Calculated properties

1. 4H-SiC (P63mc), Al on Si's site next to B on C's site: HSE06 (remark: shallow levels aren't counted) maximum stable charge 4 e, minimum stable defect charge q -2 e
2. Ru3Fe (#25): r²SCAN with spin–orbit coupling orbital magnetic moment of iron with spins along the b axis 0.068 Bohr magnetons
3. V4Al5 (I4/mmm): r²SCAN energy above the ground-state hull 112 meV per atom
4. tungsten(100) (Im-3m) on an indium oxide (100) (Ia-3) substrate: r²SCAN+rVV10 (remark: this method failed a lab check: work of separation) ideal work of separation (W_sep) 3.09 J/m^2
5. Al2PtPd3La2 (#156): r²SCAN electric field gradient (EFG) Vzz at platinum nuclei 22.0 ×10²¹ V/m², platinum electric field gradient (EFG) asymmetry parameter 0.00
6. ZnCo2Y2 (#15): r²SCAN with spin–orbit coupling m_orb(Y) for M ∥ [0.41 0 1] -0.011 Bohr magnetons, m_orb(Co) for M ∥ [0.41 0 1] 0.058 Bohr magnetons, m_orb(Y) for M ∥ [1 0 −0.40] -0.005 Bohr magnetons, m_orb(Co) for M ∥ [1 0 −0.40] 0.059 Bohr magnetons
7. BaZn3V2O10H2 (#166), Si_V center, under the most favorable growth conditions for the defect: r²SCAN with HSE06 band edges (remark: By its imaginary polar vibration the perfect crystal would distort at 0 K, and these numbers are for the undistorted form) energy of defect formation with the Fermi level at the gap centre 0.74 eV
8. AlFeTi (#63): r²SCAN universal anisotropy factor AU 0.92
9. Zr2IrPt (Pmc21): r²SCAN electric field gradient (EFG) Vzz at iridium nuclei 17.2 ×10²¹ V/m², iridium electric field gradient (EFG) asymmetry parameter 0.02, modulus of the iridium nuclear quadrupole coupling e²Qq/h 339 MHz, highest-frequency Ir NQR line 170 MHz, electric field gradient (EFG) Vzz at platinum nuclei 23.9 ×10²¹ V/m², platinum electric field gradient (EFG) asymmetry parameter 0.13
10. hexagonal close-packed iridium: r²SCAN unscreened plasma energy (minimum over polarisation directions) 8.79 eV, first (lowest) plasmon energy 7.89 eV
11. AlIr2Mg3Y3 (#189): r²SCAN electric field gradient (EFG) Vzz at iridium nuclei 12.4 ×10²¹ V/m², iridium electric field gradient (EFG) asymmetry parameter 0.00, modulus of the iridium nuclear quadrupole coupling e²Qq/h 244 MHz, highest-frequency Ir NQR line 122 MHz
12. Bi6AuPt (#148), 197Au nuclear gamma resonance (NGR) spectrum: r²SCAN+rVV10 ΔEQ(Au) 1.24 mm/s, electric field gradient (EFG) Vzz at gold nuclei 11.7 ×10²¹ V/m², gold electric field gradient (EFG) asymmetry parameter 0.00
13. LaAuIn (Pnma): r²SCAN electric field gradient (EFG) Vzz at gold nuclei 14.7 ×10²¹ V/m², gold electric field gradient (EFG) asymmetry parameter 0.34
14. CrRu5 (Amm2): r²SCAN with spin–orbit coupling magnetic anisotropy constant K 0.12 MJ/m³, magnetic anisotropy energy (MAE) 0.062 meV per magnetic atom
15. BaV2O8Se (#62), structure relaxed at the r²SCAN level: G₀W₀@HSE06 calculated minimum direct band gap 3.84 eV; vs expt.: band gap 2.13 eV (powder, UV-vis diffuse reflectance)
16. Ti6AuGa (Pm-3), 197Au Mössbauer spectrum: r²SCAN ΔEQ(Au) 0.03 mm/s
17. Zn4B6O12Te (I-43m), at 600 K: r²SCAN frequency at which the normalised accumulated lattice thermal conductivity for 100 nm crystallites reaches 50% 127 cm^-1, frequency at which the normalised accumulated lattice thermal conductivity for 100 nm crystallites reaches 90% 663 cm^-1
18. niobia (#1), S_O center, on the 1a site, fractional coordinates 0.62, 0.4, 0.85: r²SCAN with HSE06 band edges (remark: further charges may be stable) (2+/0) CTL above the VBM 2.04 eV, (2+/0) CTL below the CBM 1.01 eV
19. IrCuBi2O6 (#14): r²SCAN magnitude of ms(Ir) with SOC 0.21 Bohr magnetons, net spin moment with SOC 0.05 μB per formula unit
20. AsTe2 (#12): r²SCAN+rVV10 unscreened plasma energy (minimum over polarisation directions) 2.89 eV, first (lowest) plasmon energy 17.37 eV, width of the hyperbolic frequency range 0.17 eV
21. RuIrGa2 (P4/mmm): r²SCAN electric field gradient (EFG) Vzz at iridium nuclei 10.1 ×10²¹ V/m², iridium electric field gradient (EFG) asymmetry parameter 0.00
22. MgY2Te4 (#12): HSE06 with spin–orbit coupling Seebeck coeff. (intrinsic, 2nd most conductive direction, 600 K) -53 uV/K
23. NpSr2Cs3Se6 (#12): HSE06 calculated band-gap energy 1.48 eV
24. BT4 (#59), Nb_Ti center, 4e position (0.25, 0.54, 0.69), grown under conditions most conducive to this defect: r²SCAN with HSE06 band edges energy of defect formation with the Fermi level at the gap centre -1.26 eV
25. InZn4La5 (#123): r²SCAN asymptotic Curie temperature 28 K
26. ordered Sn0.5Ge0.5Te (#62), hole carriers: HSE06 with spin–orbit coupling S (300 K, doping 1e+18 cm⁻³) 505 uV/K, S (300 K, doping 1e+19 cm⁻³) 307 uV/K, S (300 K, doping 1e+20 cm⁻³) 123 uV/K, S (300 K, doping 1e+21 cm⁻³) 38 uV/K
27. Cu3Pt2Pd4 (#12): r²SCAN electric field gradient (EFG) Vzz at platinum nuclei -4.20 ×10²¹ V/m², platinum electric field gradient (EFG) asymmetry parameter 0.65
28. Zn6PtPd5 (#71): r²SCAN electric field gradient (EFG) Vzz at platinum nuclei -6.96 ×10²¹ V/m², platinum electric field gradient (EFG) asymmetry parameter 0.06
29. AuCuPt2 (#12): r²SCAN electric field gradient (EFG) Vzz at gold nuclei -8.14 ×10²¹ V/m², gold electric field gradient (EFG) asymmetry parameter 0.93, modulus of the gold nuclear quadrupole coupling e²Qq/h 108 MHz, highest-frequency Au NQR line 61.1 MHz
30. Zr3Co2Al5 (P4/mbm): r²SCAN energy of the lowest competing magnetic order relative to the lowest altermagnetic order 1.1 meV per magnetic atom
31. 2D heterostructure bismuth tellurochloride/In2Se3-oct: r²SCAN+rVV10 with HSE06 band edges (remark: this method failed a lab check: barrier for holes) valence band discontinuity ΔEv (positive if higher in In2Se3-oct) 0.288 eV
32. Rh5MnSc6 (#71): r²SCAN with spin–orbit coupling local orbital moment on Mn for spin quantisation along the a axis 0.012 Bohr magnetons, Mn orbital magnetic moment (spin quantization axis along c) 0.011 Bohr magnetons